Crystal, Space group, System, Functional, Mean atomic volume [Å^3/atom], observed
CdSnTeSe, "Cm, no. 8", -, DFT-PBE, 29.3, -
Na3As-type Rb3As, P63/mmc, +2% biaxial strain in the (0001) plane, DFT-r2SCAN, 44.5, -
AlFeLa2O6, "R-3, no. 148", -, MACE-MPA-0 (machine-learned potential), 11.9, -
HfSi3C2Ge2, P3m1, at 16 GPa, MACE-MPA-0 (machine-learned potential), 13.6, -
ordered Ba0.5Ca0.5ZrO3, "P4/mmm, no. 123", -, LAK, 14.7, -
PtHfSi, "F-43m, no. 216", (110)-plane biaxial strain: +2%, PET-MAD-S 1.6 (machine-learned potential), 19.0, unstrained PtHfSi (Pnma): volume = 15.91 Å³/atom (diffraction)
ordered PtPdGe0.5Si1.5, "Pm, no. 6", -, PET-OMat-S (machine-learned potential), 15.6, -
NiIrGeSi, "Pmc21, no. 26", under uniaxial strain of +2.4% in the [001] direction, DFT-PBEsol, 13.7, -
GaP, "R-3m, no. 166", -, GFN1-xTB (tight binding), 23.6, GaP (F-43m): volume = 20.24 Å³/atom (diffraction)
chalcopyrite CuInSe2, I-42d, -, DFT-PBEsol, 24.1, volume = 24.26 Å³/atom (diffraction)
Al7CoTi4, "Imm2, no. 44", -, EAM (force field), 16.5, -
SnLiMg, "F-43m, no. 216", -, SCAN, 21.6, -
SnPbAs2, "R3m, no. 160", -, PBE+D3, 34.9, -
Cu5Fe3, "Pmm2, no. 25", -, DFT-PBE, 12.0, -
Ag4In2SnSb, Pmm2, at 6 GPa, MACE-MPA-0 (machine-learned potential), 20.5, -
Ti, "P6/mmm, no. 191", under 3 GPa pressure, spline MEAM (force field), 16.8, Ti (P63/mmc) at ambient pressure: volume = 17.66 Å³/atom (diffraction)
AgLiF4, "P21/c, no. 14", -, DFT-PBEsol, 13.4, -
cubic perovskite FeLaO3, -, under 5 GPa pressure, MACE-MPA-0 (machine-learned potential), 12.0, "FeLaO3 (Pnma) at ambient pressure: volume = 12.10 Å³/atom (50 K, diffraction)"
Mo6Ti, "Fmmm, no. 69", (010)-plane biaxial strain: -0.8%, EAM (force field), 15.7, -
6R-CaSi2, -, -, DFT-PBEsol, 21.4, CaSi2 (P-3m1): volume = 22.25 Å³/atom (diffraction)
SnTaZrS6, "P3m1, no. 156", under 4 GPa pressure, DFT (LDA), 18.7, -
SiC, "R-3m, no. 166", -, DFT-PBEsol, 11.0, "SiC (24-layer polytype, R3m): volume = 10.37 Å³/atom (diffraction)"
L12-ordered AuFe3, -, -, DFT (LDA), 12.3, -
ordered Sn0.375Ge0.625, "Pm, no. 6", under 0.5 GPa pressure, DFT-PBEsol, 26.9, -